Relaxed structures from a DFT study of interstitial C in BeO (P63mc)

They can include metastable forms and reference structures, such as a clean host or a free molecule. Learned potentials proposed many of the starting structures, and made any amorphous part.

A periodic cell (Be52CO52, charge +4), relaxed in r2SCAN with forces of up to 0.17 eV/Å left:
105
Lattice="6.7271 6.991 0 -2.6908 9.3213 0 4.0363 2.3303 8.741" pbc="T T T"
Be -0.031 1.546 0.023
Be 5.33 6.245 0.023
Be -1.439 8.684 0.032
Be -0.004 10.88 0.027
Be 2.672 10.893 0.033
Be 1.274 13.203 0.022
Be 1.324 3.718 0.088
Be 2.763 6.284 0.053
Be 1.348 8.602 0.078
Be 5.396 10.746 0.091
Be 3.726 13.353 0.097
Be -0.54 6.74 0.503
O 4.052 13.205 1.631
O 1.32 3.881 1.669
O 4.02 3.879 1.66
O 2.648 6.211 1.663
O 5.369 6.205 1.681
O -1.351 8.526 1.664
O 6.712 8.538 1.689
O 1.335 8.555 1.728
O -0.013 10.88 1.668
O 2.679 10.891 1.673
O 5.374 10.885 1.682
O -0.035 6.267 1.813
O 4.018 8.522 1.872
Be 2.678 3.101 2.225
Be 1.314 5.417 2.222
Be 4.013 5.404 2.188
Be 2.608 7.726 2.176
Be 5.436 7.721 2.155
Be -1.332 10.116 2.212
Be 1.332 10.139 2.219
Be 6.718 10.102 2.232
Be 4.012 10.19 2.2
Be 2.65 12.421 2.227
Be 4.033 14.756 2.223
Be 0.002 7.839 2.341
Be 5.356 12.402 2.3
Be 4.031 8.571 3.729
O 4.012 5.396 3.816
O 8.079 7.762 3.843
O 4.036 14.733 3.835
O 2.665 3.104 3.864
O 1.323 5.426 3.854
O -0.025 7.792 3.911
O 1.335 10.126 3.861
O 4.027 10.117 3.861
O 6.715 10.116 3.855
O 2.685 12.423 3.859
O 5.363 12.412 3.898
O 2.684 7.769 4.027
O 5.378 7.757 4.001
Be 2.677 6.077 4.349
Be 5.362 6.057 4.326
Be 6.839 8.619 4.339
Be 4.015 3.838 4.385
Be 1.333 3.886 4.409
Be 1.234 8.636 4.383
Be -0.009 10.892 4.404
Be 2.677 10.884 4.4
Be 5.373 10.871 4.424
Be 4.027 13.185 4.416
Be 6.71 13.2 4.419
Be 5.348 15.54 4.419
Be 5.507 7.687 5.743
Be 2.589 7.71 5.805
O 4.01 3.863 6.036
O 5.369 6.148 5.967
O 2.678 6.17 6.004
O 1.322 8.563 6.027
O 6.754 8.562 5.99
O 9.409 8.541 6.06
O 2.687 10.867 6.061
O 5.356 10.857 6.08
O 8.047 10.876 6.067
O 4.025 13.194 6.057
O 6.722 13.208 6.062
O 5.354 15.539 6.055
O 4.083 8.368 6.384
Be 4.021 5.386 6.542
Be 2.664 3.101 6.573
Be 8.068 7.761 6.573
Be 1.327 10.107 6.571
Be 6.715 10.101 6.58
Be 8.049 12.424 6.585
Be 2.664 12.461 6.568
Be 5.381 12.455 6.593
Be 4.028 14.743 6.572
Be 6.7 14.757 6.567
Be 4.015 10.327 6.671
C 4.154 7.952 7.629
O 4.017 5.415 8.222
O 6.689 5.444 8.225
O 5.26 7.712 8.174
O 8.027 7.778 8.237
O 5.377 12.442 8.246
O 2.655 12.47 8.227
O 6.698 14.774 8.221
O 8.05 17.101 8.242
O 3.028 7.796 8.272
O 6.696 10.107 8.267
O 9.375 10.109 8.265
O 3.985 10.188 8.293
O 8.079 12.449 8.265
Be 8.051 10.89 8.738

A periodic cell (Be52CO52, charge +3, atomic moments summing to 0.7 μB), relaxed in r2SCAN with forces of up to 0.20 eV/Å left:
105
Lattice="6.7271 6.991 0 -2.6908 9.3213 0 4.0363 2.3303 8.741" pbc="T T T"
Be -0.032 1.524 0.026
Be 5.369 6.222 0.024
Be 4.014 8.536 0.019
Be 1.344 8.673 0.019
Be -0.012 10.894 0.007
Be 2.687 10.913 0.03
Be 1.324 13.209 0.027
Be 1.321 3.746 0.068
Be 2.773 6.252 0.121
Be 5.351 10.726 0.085
Be 3.956 13.275 0.078
C -0.109 5.868 0.282
O -0.068 6.086 1.619
O -1.345 8.533 1.633
O 1.319 8.541 1.645
O 1.33 3.848 1.686
O 4.01 3.884 1.666
O 2.668 6.21 1.7
O 5.366 6.217 1.688
O 4 8.526 1.685
O 6.694 8.524 1.693
O 5.345 10.832 1.699
O -0.018 10.871 1.653
O 2.671 10.882 1.675
O 4.011 13.206 1.678
Be 2.689 3.08 2.218
Be 4.033 5.417 2.217
Be 2.654 7.77 2.218
Be 5.358 7.758 2.183
Be -0.021 7.872 2.211
Be -1.352 10.098 2.188
Be 1.321 10.118 2.199
Be 3.985 10.089 2.207
Be 6.71 10.072 2.224
Be 2.649 12.438 2.209
Be 4.033 14.763 2.201
Be 1.418 5.35 2.264
Be 5.243 12.353 2.264
O 4.006 5.434 3.849
O -0.007 7.768 3.822
O 8.068 7.764 3.838
O 1.319 10.098 3.84
O 6.726 10.114 3.85
O 5.372 12.444 3.843
O 2.669 12.456 3.842
O 4.035 14.761 3.838
O 2.675 3.105 3.857
O 1.334 5.448 3.854
O 2.678 7.786 3.876
O 4.007 10.124 3.867
O 5.353 7.78 4
Be 5.365 6.102 4.338
Be 3.966 8.612 4.293
Be 6.803 8.597 4.329
Be 2.624 10.923 4.344
Be 1.352 3.893 4.394
Be 4.005 3.881 4.394
Be 2.681 6.22 4.397
Be 1.322 8.565 4.389
Be -0.012 10.879 4.391
Be 5.391 10.903 4.352
Be 4.018 13.213 4.391
Be 6.718 13.222 4.393
Be 5.371 15.54 4.388
Be 5.422 7.719 5.804
O 3.999 3.918 6.04
O 5.368 6.189 6.003
O 6.719 8.57 6.016
O 9.387 8.553 6.047
O 5.401 10.938 5.982
O 8.066 10.903 6.041
O 2.608 10.958 5.98
O 4.023 13.225 6.037
O 6.734 13.244 6.031
O 5.378 15.552 6.039
O 2.695 6.261 6.065
O 1.369 8.565 6.062
O 4.087 8.618 6.155
Be 3.967 10.421 6.4
Be 2.68 7.78 6.516
Be 6.746 10.145 6.513
Be 2.675 3.118 6.572
Be 4.017 5.441 6.584
Be 8.061 7.772 6.58
Be 1.314 10.131 6.567
Be 2.644 12.502 6.568
Be 5.393 12.501 6.565
Be 8.058 12.451 6.572
Be 4.038 14.773 6.57
Be 6.726 14.783 6.579
Be 4.747 9.034 7.586
O 4.072 10.34 8.037
O 4.01 5.411 8.247
O 6.701 5.468 8.22
O 8.024 7.778 8.241
O 6.626 10.051 8.193
O 9.376 10.091 8.234
O 8.051 12.419 8.233
O 2.66 12.464 8.22
O 5.399 12.502 8.216
O 6.748 14.789 8.232
O 8.079 17.098 8.225
O 2.793 7.722 8.386
O 5.151 7.764 8.446
Be 2.677 10.923 8.723

A periodic cell (Be52CO52, charge +2), relaxed in r2SCAN with forces of up to 0.18 eV/Å left:
105
Lattice="6.7271 6.991 0 -2.6908 9.3213 0 4.0363 2.3303 8.741" pbc="T T T"
Be 0.006 1.536 0.03
Be 1.328 3.865 0.034
Be 0.035 6.19 0.043
Be 2.685 6.218 0.036
Be 5.385 6.214 0.025
Be -1.325 8.546 0.036
Be 1.355 8.521 0.048
Be 4.036 8.519 0.04
Be -0.01 10.862 0.032
Be 5.391 10.853 0.041
Be 2.69 12.6 1.42
O 3.968 3.942 1.568
O 4.11 13.253 1.578
O 1.344 3.871 1.685
O 0.01 6.191 1.692
O 2.683 6.224 1.686
O 5.387 6.199 1.673
O 4.029 8.545 1.691
O 6.729 8.532 1.68
O -1.321 8.552 1.687
O 1.358 8.552 1.7
O 0.021 10.868 1.689
O 5.37 10.854 1.698
Be 2.691 3.11 2.196
Be 1.351 5.424 2.22
Be 4.025 5.46 2.205
Be -0.006 7.732 2.223
Be 5.401 7.737 2.218
Be 2.69 7.754 2.239
Be -1.355 10.095 2.223
Be 6.75 10.078 2.222
O 2.696 11.151 2.178
Be 5.393 12.417 2.2
Be 4.059 14.778 2.201
Be 1.204 10 2.319
Be 4.179 9.992 2.318
C 2.696 11.634 3.469
O 2.697 12.88 3.61
O 2.733 3.086 3.856
O 1.335 5.404 3.889
O 4.002 5.479 3.864
O -0.023 7.688 3.897
O 2.685 7.735 3.894
O 5.415 7.711 3.862
O 8.083 7.767 3.872
O 1.25 9.918 3.93
O 4.143 9.912 3.925
O 6.747 10.072 3.868
O 5.353 12.388 3.875
O 4.085 14.797 3.864
Be 1.346 3.845 4.397
Be 3.919 4.002 4.437
Be 2.671 6.206 4.406
Be 5.397 6.199 4.398
Be 1.308 8.415 4.439
Be 4.09 8.408 4.441
Be 6.734 8.52 4.404
Be -0.01 10.844 4.436
Be 5.408 10.811 4.435
Be 6.722 13.146 4.399
Be 4.156 13.318 4.424
Be 5.401 15.554 4.401
Be 2.704 10.444 4.561
O 4.047 3.86 6.029
O 5.387 6.186 6.046
O 8.085 10.841 6.047
O 4.026 13.179 6.016
O 2.697 6.176 6.053
O 1.344 8.493 6.097
O 4.047 8.489 6.077
O 6.727 8.525 6.05
O 9.424 8.529 6.063
O 2.704 10.795 6.094
O 5.386 10.84 6.067
O 5.39 15.519 6.071
O 6.718 13.185 6.162
Be 6.719 14.786 6.542
Be 2.699 3.08 6.599
Be 4.054 5.42 6.599
Be 2.718 7.716 6.598
Be 5.4 7.735 6.602
Be 8.067 7.776 6.579
Be 4.064 10.036 6.632
Be 1.332 10.076 6.609
Be 6.738 10.067 6.597
Be 2.686 12.386 6.574
Be 5.319 12.362 6.558
Be 8.133 12.364 6.556
Be 4.018 14.741 6.577
O 4.031 5.418 8.241
O 6.705 5.41 8.209
O 2.73 7.734 8.229
O 5.399 7.742 8.247
O 8.069 7.784 8.211
O 6.73 10.094 8.245
O 9.42 10.091 8.241
O 2.701 12.413 8.225
O 5.369 12.408 8.229
O 8.08 12.407 8.234
Be 6.726 13.156 8.216
O 8.084 17.095 8.225
O 4.053 10.074 8.263
O 6.731 14.738 8.383
Be 5.252 15.597 8.694
Be 8.216 15.588 8.705

A periodic cell (Be52CO52, charge +2), relaxed in r2SCAN with forces of up to 0.17 eV/Å left:
105
Lattice="6.7271 6.991 0 -2.6908 9.3213 0 4.0363 2.3303 8.741" pbc="T T T"
Be 0.069 1.557 0.027
Be 2.713 6.058 0.015
Be 5.403 6.19 0.006
Be 1.207 8.651 0.017
Be 2.696 10.896 0.008
Be 5.433 10.926 0.027
Be 4.25 8.663 0.082
O 4.031 3.882 1.631
O 0.012 6.223 1.619
O 2.69 6.217 1.603
O 5.372 6.199 1.631
O -1.345 8.527 1.617
O 1.357 8.538 1.594
O 4.052 8.548 1.638
O 0.01 10.874 1.625
O 2.679 10.877 1.632
O 4.034 13.199 1.623
O 1.338 3.88 1.676
O 6.745 8.546 1.685
O 5.398 10.879 1.684
Be 2.703 3.095 2.164
Be 1.334 5.447 2.17
Be 4.041 5.422 2.178
Be 5.377 7.737 2.164
Be -0.003 7.761 2.171
Be 2.693 7.767 2.16
Be -1.311 10.069 2.152
Be 1.346 10.102 2.173
Be 4.01 10.103 2.16
Be 6.72 10.088 2.159
Be 2.689 12.429 2.169
Be 5.383 12.462 2.153
Be 4.029 14.748 2.163
O 2.667 3.091 3.842
O 1.335 5.408 3.84
O 4.005 5.415 3.819
O 0.004 7.743 3.813
O 2.669 7.748 3.8
O 5.335 7.722 3.781
O 8.097 7.72 3.788
O 1.319 10.085 3.814
O 3.977 10.083 3.776
O 2.674 12.421 3.82
O 5.364 12.468 3.788
O 4.019 14.761 3.81
O 6.686 10.067 4.028
Be 6.726 8.327 4.249
Be 5.204 10.976 4.244
Be 1.367 3.885 4.259
Be 1.331 8.532 4.347
Be 3.999 8.526 4.313
Be 2.639 10.869 4.35
Be 4.006 13.227 4.344
Be 5.386 15.488 4.345
Be 4.033 3.874 4.359
Be 2.686 6.212 4.359
Be 5.349 6.171 4.351
Be -0.013 10.852 4.36
Be 6.72 13.2 4.356
Be 6.19 9.793 5.692
O 6.638 8.278 5.861
O 5.107 10.934 5.854
O 4.046 3.872 6.017
O 2.703 6.238 6.018
O 5.339 6.151 6.006
O 1.332 8.529 6.001
O 4.033 8.548 5.98
O 9.369 8.543 6.023
O 2.603 10.867 6.004
O 4.017 13.215 5.994
O 6.733 13.165 6.018
O 5.384 15.49 5.995
O 8.227 10.954 6.269
Be 5.32 7.662 6.53
Be 8.047 7.703 6.511
Be 2.691 7.793 6.539
Be 1.306 10.069 6.543
Be 3.915 10.102 6.525
Be 2.702 12.423 6.538
Be 5.335 12.438 6.503
Be 4.02 14.742 6.532
Be 6.713 14.751 6.541
Be 2.874 3.03 6.644
Be 4.031 5.414 6.56
Be 8.118 12.615 6.639
C 7.169 10.352 6.809
O 7.018 10.245 8.096
O 4.049 5.436 8.22
O 6.724 5.441 8.193
O 2.713 7.785 8.192
O 5.401 7.777 8.181
O 8.072 7.766 8.17
O 4.062 10.104 8.169
O 2.718 12.427 8.197
O 5.4 12.428 8.161
O 8.128 12.507 8.249
O 6.728 14.754 8.187
O 8.071 17.077 8.188
O 9.513 10.091 8.254
Be 5.386 6.199 8.74
Be 4.046 8.554 8.72
Be 2.676 10.87 8.72
Be 4.045 13.219 8.719
Be 5.389 15.514 8.722
Be 8.073 15.533 8.724

A periodic cell (Be52CO52, charge +1, atomic moments summing to 0.8 μB), relaxed in r2SCAN with forces of up to 0.13 eV/Å left:
105
Lattice="6.7271 6.991 0 -2.6908 9.3213 0 4.0363 2.3303 8.741" pbc="T T T"
Be 2.71 10.877 0
Be 5.379 10.887 0.001
C 7.07 8.333 1.36
O -1.3 8.472 1.638
O 1.322 8.537 1.648
O 0.083 10.865 1.639
O 1.318 3.863 1.67
O 4.025 3.886 1.655
O 0.012 6.197 1.655
O 2.684 6.202 1.656
O 5.368 6.255 1.667
O 3.916 8.536 1.658
O 2.703 10.89 1.653
O 5.335 10.986 1.66
O 4.008 13.249 1.651
O 6.189 8.86 1.997
Be 2.697 3.095 2.196
Be 1.359 5.448 2.193
Be 4.014 5.41 2.192
Be 0.026 7.715 2.192
Be 2.615 7.757 2.192
Be -1.056 9.927 2.25
Be 1.408 10.089 2.182
Be 4.017 10.121 2.189
Be 2.687 12.44 2.186
Be 5.341 12.505 2.187
Be 4.032 14.776 2.196
Be 5.054 7.668 2.342
Be 6.658 10.431 2.342
O 2.689 3.102 3.841
O 1.35 5.439 3.838
O 4.032 5.428 3.841
O -0.002 7.765 3.84
O 2.674 7.765 3.844
O 8.084 7.76 3.827
O 1.347 10.09 3.826
O 4.045 10.092 3.834
O 2.692 12.43 3.838
O 5.381 12.444 3.836
O 4.031 14.774 3.835
O 5.324 7.738 3.906
O 6.729 10.163 3.909
Be 1.364 3.904 4.41
Be 4.036 3.876 4.367
Be 2.687 6.217 4.379
Be 5.375 6.19 4.407
Be 1.337 8.542 4.384
Be 4.002 8.553 4.42
Be 6.717 8.55 4.381
Be 0.012 10.875 4.383
Be 2.693 10.864 4.353
Be 5.357 10.901 4.415
Be 4.045 13.218 4.357
Be 6.73 13.207 4.384
Be 5.378 15.522 4.392
O 4.05 3.874 6.029
O 2.694 6.216 6.022
O 5.392 6.201 6.035
O 1.344 8.543 6.026
O 4.032 8.541 6.042
O 6.733 8.539 6.02
O 9.422 8.535 6.016
O 2.698 10.848 5.983
O 5.376 10.879 6.037
O 8.081 10.878 6.037
O 4.065 13.212 5.987
O 6.74 13.203 6.027
O 5.386 15.533 6.027
Be 2.677 3.088 6.523
Be 4.038 5.457 6.525
Be 1.353 10.092 6.549
Be 2.755 12.391 6.465
Be 2.686 7.769 6.565
Be 5.385 7.762 6.559
Be 8.076 7.76 6.56
Be 4.04 10.089 6.561
Be 6.726 10.095 6.556
Be 5.399 12.43 6.555
Be 8.081 12.431 6.566
Be 4.048 14.75 6.558
Be 6.732 14.756 6.562
O 2.796 12.368 8.069
O 4.045 5.434 8.182
O 6.732 5.421 8.213
O 5.39 7.749 8.211
O 2.69 7.77 8.208
O 8.079 7.764 8.213
O 4.058 10.07 8.201
O 6.735 10.084 8.201
O 9.421 10.088 8.177
O 5.421 12.418 8.201
O 8.09 12.424 8.217
O 6.731 14.758 8.211
O 8.078 17.098 8.206
Be 4.117 3.831 8.344
Be 5.387 6.202 8.733
Be 4.045 8.527 8.737
Be 6.729 8.535 8.736
Be 9.419 8.545 8.73
Be 2.726 10.841 8.701
Be 5.392 10.862 8.729
Be 8.062 10.872 8.736
Be 4.085 13.184 8.702
Be 5.385 15.53 8.74
Be 8.069 15.543 8.738

A periodic cell (Be52CO52), relaxed in r2SCAN with forces of up to 0.19 eV/Å left:
105
Lattice="6.7271 6.991 0 -2.6908 9.3213 0 4.0363 2.3303 8.741" pbc="T T T"
O 3.589 5.169 0.116
Be 2.418 6.26 0.157
Be 1.264 12.925 0.152
O 1.351 3.881 1.644
O -0.037 6.196 1.644
O 5.417 6.213 1.626
O -1.339 8.524 1.641
O 1.339 8.543 1.639
O 4.037 8.518 1.642
O 6.739 8.539 1.64
O -0.011 10.839 1.64
O 2.713 10.831 1.639
O 5.384 10.856 1.639
O 4.022 13.179 1.644
O 2.555 6.28 1.769
O 1.354 13.037 1.76
Be 4.006 5.406 2.045
Be 2.664 3.061 2.22
Be 1.291 5.424 2.239
Be 0 7.749 2.176
Be 5.383 7.748 2.174
Be 2.671 7.792 2.231
Be -1.347 10.071 2.172
Be 1.35 10.081 2.168
Be 4.052 10.066 2.177
Be 6.73 10.09 2.173
Be 2.714 12.364 2.222
Be 5.366 12.41 2.18
Be 4.034 14.731 2.175
O 2.676 3.099 3.83
O 4.035 5.423 3.792
O 0.009 7.746 3.817
O 5.377 7.749 3.812
O 8.074 7.746 3.815
O 1.367 10.079 3.801
O 4.052 10.078 3.826
O 6.727 10.086 3.817
O 2.712 12.397 3.849
O 5.382 12.41 3.832
O 4.033 14.731 3.812
O 1.323 5.41 3.865
O 2.691 7.773 3.86
Be 4.044 3.881 4.336
Be 2.696 6.194 4.346
Be 5.372 6.191 4.336
Be 6.713 8.533 4.323
Be 0.034 10.872 4.309
Be 5.38 15.498 4.325
Be 1.34 3.86 4.378
Be 1.342 8.534 4.368
Be 4.04 8.531 4.369
Be 2.708 10.851 4.362
Be 5.389 10.858 4.363
Be 4.041 13.184 4.368
Be 6.722 13.191 4.377
O 0.088 10.9 5.895
O 4.061 3.891 5.994
O 2.696 6.194 6.009
O 5.391 6.206 6.002
O 1.334 8.534 6.016
O 4.031 8.532 6.012
O 6.704 8.539 5.954
O 8.076 10.849 6.025
O 2.725 10.861 6.001
O 5.397 10.857 6.017
O 4.051 13.182 6.01
O 6.728 13.192 6.025
O 5.377 15.492 5.954
Be 8.104 7.768 6.308
Be 2.727 3.104 6.514
Be 4.049 5.434 6.538
Be 2.681 7.748 6.537
Be 5.376 7.756 6.533
Be 1.381 10.096 6.522
Be 4.053 10.08 6.546
Be 6.737 10.061 6.544
Be 2.702 12.416 6.53
Be 5.391 12.409 6.547
Be 8.078 12.41 6.543
Be 4.037 14.735 6.531
Be 6.71 14.754 6.539
C 8.427 7.948 7.935
O 6.69 5.342 8.19
O 4.047 5.451 8.196
O 2.651 7.745 8.191
O 5.289 7.765 8.19
O 6.743 10.038 8.217
O 4.075 10.082 8.202
O 9.493 10.187 8.177
O 2.7 12.4 8.191
O 5.397 12.404 8.202
O 8.072 12.407 8.195
O 6.685 14.763 8.211
O 8.204 17.071 8.183
Be 4.078 3.923 8.729
Be 5.378 6.211 8.73
Be 3.969 8.524 8.728
Be 9.674 8.667 8.731
Be 8.1 10.849 8.735
Be 2.756 10.857 8.733
Be 5.397 10.868 8.737
Be 4.02 13.141 8.727
Be 6.747 13.17 8.736
Be 9.414 13.191 8.728
Be 8.061 15.532 8.737

A periodic cell (Be52CO52, charge -1, atomic moments summing to 0.6 μB), relaxed in r2SCAN with forces of up to 0.20 eV/Å left:
105
Lattice="6.7271 6.991 0 -2.6908 9.3213 0 4.0363 2.3303 8.741" pbc="T T T"
Be 5.373 10.834 -0.001
Be 0.031 10.861 0.003
C 4.384 8.339 1.388
O 1.359 3.864 1.645
O 4.032 3.899 1.643
O 5.481 6.072 1.637
O 0.017 6.19 1.645
O -1.324 8.512 1.643
O 1.276 8.514 1.622
O 6.905 8.509 1.637
O 2.686 10.953 1.629
O 4.079 13.162 1.648
O 2.678 6.211 1.667
O 0.069 10.861 1.651
O 5.389 10.86 1.669
Be 2.711 3.093 2.173
Be 1.352 5.397 2.184
Be 4.061 5.459 2.175
Be 5.616 7.627 2.153
Be -0.019 7.744 2.174
Be 6.738 10.043 2.174
Be -1.249 10.07 2.179
Be 1.406 10.072 2.178
Be 5.418 12.409 2.185
Be 2.686 12.467 2.173
Be 4.088 14.693 2.184
Be 2.495 7.709 2.312
Be 3.991 10.294 2.318
O 3.558 8.819 2.422
O 2.71 3.087 3.825
O 1.338 5.384 3.836
O 4.04 5.437 3.83
O 5.433 7.729 3.818
O 8.109 7.744 3.829
O -0.016 7.76 3.835
O 1.386 10.076 3.838
O 6.735 10.073 3.832
O 2.693 12.457 3.829
O 5.414 12.45 3.835
O 4.054 14.744 3.84
O 2.54 7.634 3.973
O 4.074 10.29 3.976
Be 3.996 8.564 4.097
Be 1.351 3.846 4.355
Be 4.051 3.892 4.353
Be 2.676 6.15 4.414
Be 5.388 6.209 4.369
Be 1.318 8.521 4.422
Be 6.737 8.519 4.357
Be 0.028 10.849 4.356
Be 2.694 10.916 4.417
Be 5.427 10.916 4.413
Be 4.055 13.202 4.372
Be 6.743 13.205 4.365
Be 5.385 15.523 4.375
O 4.069 3.88 5.991
O 2.712 6.17 6.039
O 5.391 6.197 6.022
O 4.042 8.535 5.993
O 6.739 8.524 5.998
O 2.682 10.881 6.046
O 5.412 10.889 6.035
O 8.088 10.853 5.997
O 4.055 13.195 6.021
O 6.739 13.209 6.006
O 5.386 15.525 6.025
O 6.741 17.838 5.991
O 1.339 8.54 6.051
Be 2.734 3.08 6.499
Be 2.719 7.753 6.527
Be 5.372 7.767 6.525
Be 8.08 7.762 6.547
Be 4.048 10.071 6.519
Be 6.729 10.075 6.522
Be 8.082 12.425 6.53
Be 4.051 5.416 6.564
Be 1.353 10.087 6.567
Be 2.709 12.423 6.563
Be 5.404 12.425 6.563
Be 4.043 14.75 6.557
Be 6.734 14.754 6.566
O 9.509 10.043 8.082
O 6.694 10.066 8.123
O 8.067 12.458 8.131
O 4.048 5.412 8.213
O 6.743 5.426 8.207
O 2.709 7.742 8.2
O 5.396 7.747 8.198
O 8.084 7.771 8.2
O 4.042 10.072 8.185
O 2.737 12.411 8.198
O 5.404 12.42 8.205
O 6.731 14.763 8.204
O 8.1 17.062 8.199
Be 8.092 10.852 8.558
Be 4.06 3.85 8.734
Be 5.39 6.199 8.736
Be 4.05 8.521 8.721
Be 9.445 8.538 8.733
Be 6.74 8.563 8.739
Be 5.392 10.848 8.713
Be 2.712 10.853 8.726
Be 6.75 13.204 8.73
Be 5.391 15.543 8.738
Be 8.097 15.516 8.731

A periodic cell (Be52CO52, charge -2), relaxed in r2SCAN with forces of up to 0.19 eV/Å left:
105
Lattice="6.7271 6.991 0 -2.6908 9.3213 0 4.0363 2.3303 8.741" pbc="T T T"
Be -0.018 1.564 0.048
Be 2.673 6.233 0.044
Be 1.347 8.547 0.027
Be 4.027 8.562 0.013
Be 2.679 10.881 0.029
Be 1.355 13.192 0.038
Be -0.009 6.238 0.056
Be 0.01 10.879 0.053
Be 5.363 10.885 0.067
O 5.379 6.223 1.644
O -1.303 8.579 1.593
O 4.037 13.17 1.595
O 4.05 3.89 1.679
O -0.025 6.237 1.699
O 2.688 6.241 1.676
O 6.731 8.538 1.682
O 1.355 8.55 1.682
O 4.029 8.567 1.66
O 0.001 10.865 1.705
O 2.679 10.885 1.685
O 5.361 10.89 1.707
O 1.344 3.893 1.804
Be 4.108 14.73 2.036
Be 2.658 3.131 2.197
Be 1.335 5.411 2.196
Be 3.999 5.43 2.166
Be 0.003 7.78 2.211
Be 2.694 7.774 2.216
Be 5.38 7.808 2.168
Be -1.346 10.103 2.207
Be 1.34 10.107 2.222
Be 4.03 10.117 2.22
Be 6.757 10.124 2.199
Be 2.692 12.448 2.203
Be 5.373 12.437 2.222
O 4.221 14.677 3.55
O 3.989 5.442 3.772
O 5.365 7.802 3.785
O 2.698 3.105 3.88
O 1.332 5.456 3.871
O 0.032 7.781 3.856
O 2.696 7.782 3.861
O 8.065 7.763 3.856
O 1.347 10.11 3.868
O 4.023 10.123 3.857
O 6.71 10.095 3.878
O 5.39 12.421 3.862
O 2.695 12.46 3.853
Be 5.453 6.177 3.988
Be 1.339 3.89 4.371
Be 4.036 3.925 4.402
Be 2.685 6.218 4.398
Be 6.707 8.536 4.397
Be 1.354 8.553 4.405
Be 4.038 8.557 4.401
Be -0.011 10.885 4.399
Be 2.686 10.909 4.401
Be 5.381 10.885 4.397
Be 6.724 13.212 4.394
Be 4.034 13.268 4.397
Be 5.359 15.519 4.374
O 5.893 5.835 5.309
O 3.988 3.88 6.041
O 2.569 6.22 6.032
O 9.401 8.546 6.047
O 1.36 8.559 6.045
O 6.732 8.588 6.035
O 3.987 8.666 6.024
O 2.661 10.918 6.043
O 5.389 10.878 6.049
O 8.056 10.885 6.045
O 6.699 13.209 6.049
O 5.463 15.544 6.047
O 4.074 13.118 6.07
C 5.214 6.314 6.457
Be 4.048 14.76 6.55
Be 2.673 3.107 6.565
Be 8.038 7.748 6.574
Be 2.733 7.759 6.564
Be 1.337 10.11 6.563
Be 6.729 10.106 6.572
Be 4.011 10.154 6.57
Be 5.376 12.416 6.595
Be 8.025 12.439 6.575
Be 2.679 12.49 6.576
Be 6.744 14.766 6.575
Be 3.881 5.424 6.682
Be 5.338 7.912 6.656
Be 5.428 6.188 8.102
O 2.707 7.771 8.221
O 8.055 7.765 8.234
O 4.027 10.135 8.22
O 6.733 10.119 8.231
O 9.395 10.086 8.227
O 8.041 12.44 8.24
O 2.679 12.462 8.226
O 6.751 14.755 8.222
O 8.069 17.098 8.215
O 3.905 5.39 8.344
O 6.842 5.372 8.326
O 5.363 7.904 8.328
O 5.392 12.411 8.254
Be 9.396 8.544 8.736
Be 2.702 10.914 8.721
Be 8.086 15.517 8.719

A periodic cell (Be52CO52, charge +4), relaxed in r2SCAN with forces of up to 0.17 eV/Å left:
105
Lattice="6.7271 6.991 0 -2.6908 9.3213 0 4.0363 2.3303 8.741" pbc="T T T"
Be 0.008 1.56 0.026
Be 1.341 3.888 0.014
Be 0.017 6.209 0.041
Be 2.688 6.214 0.014
Be 5.36 6.226 0.045
Be 1.381 8.539 0.033
Be -1.344 8.571 0.049
Be -0.019 10.906 0.002
Be 5.415 10.883 0.002
Be 4.066 13.224 0.016
O 4.031 3.894 1.641
O 1.346 3.884 1.67
O -0.001 6.205 1.677
O 2.687 6.211 1.67
O 5.379 6.205 1.681
O 1.355 8.543 1.692
O 4.046 8.536 1.673
O 6.732 8.548 1.679
O -1.34 8.554 1.688
O 0.002 10.884 1.667
O 5.384 10.878 1.667
O 4.051 13.209 1.659
Be 1.23 10.04 2.046
Be 4.154 10.028 2.03
O 2.698 10.886 2.063
Be 2.69 12.604 2.059
Be 2.675 3.124 2.189
Be 1.344 5.429 2.197
Be 4.027 5.45 2.193
Be -0.027 7.742 2.179
Be 2.702 7.736 2.159
Be 5.42 7.74 2.176
Be -1.356 10.104 2.206
Be 6.747 10.094 2.199
Be 5.4 12.433 2.2
Be 4.048 14.778 2.2
C 2.689 10.949 3.504
O 2.707 7.739 3.841
O 5.413 7.734 3.838
O 2.684 12.289 3.808
O 2.677 3.109 3.852
O 1.34 5.431 3.866
O 4.051 5.389 3.856
O -0.005 7.756 3.85
O 8.112 7.78 3.865
O 6.676 10.097 3.861
O 1.542 10.22 3.883
O 3.824 10.227 3.907
O 5.386 12.422 3.868
O 4.04 14.719 3.857
Be 1.318 8.334 4.334
Be 1.317 3.883 4.389
Be 3.95 3.884 4.436
Be 2.696 6.133 4.388
Be 5.407 6.154 4.39
Be 4.098 8.253 4.374
Be 6.738 8.548 4.397
Be 5.434 10.938 4.446
Be -0.068 10.957 4.448
Be 4.12 13.22 4.43
Be 6.734 13.184 4.389
Be 5.371 15.549 4.385
Be 2.735 9.626 5.328
O 1.44 8.636 5.946
O 3.956 8.632 5.949
O 4.046 3.872 6.037
O 2.705 6.213 6.031
O 5.38 6.232 6.028
O 6.716 8.555 6.036
O 8.077 10.876 6.037
O 4.031 13.201 6.032
O 5.389 15.554 6.024
O 9.413 8.562 6.052
O 5.392 10.895 6.06
O 6.743 13.239 6.086
O 2.702 10.837 6.219
Be 8.116 12.4 6.539
Be 6.707 14.824 6.534
Be 2.69 3.126 6.602
Be 4.062 5.429 6.585
Be 2.705 7.699 6.623
Be 5.437 7.751 6.593
Be 8.055 7.784 6.587
Be 6.751 10.096 6.588
Be 2.689 12.438 6.6
Be 5.355 12.439 6.56
Be 4.033 14.772 6.574
Be 1.264 10.212 6.723
Be 4.135 10.2 6.743
O 4.039 5.439 8.219
O 6.728 5.447 8.21
O 2.699 7.776 8.209
O 5.373 7.778 8.205
O 8.066 7.778 8.221
O 6.735 10.106 8.231
O 9.423 10.105 8.234
O 2.7 12.443 8.238
O 5.397 12.445 8.239
O 8.083 12.436 8.229
O 6.75 14.784 8.195
O 4.07 10.105 8.296
Be 6.744 13.224 8.271
O 8.057 17.096 8.281
Be 8.082 10.854 8.734
Be 5.355 15.561 8.723
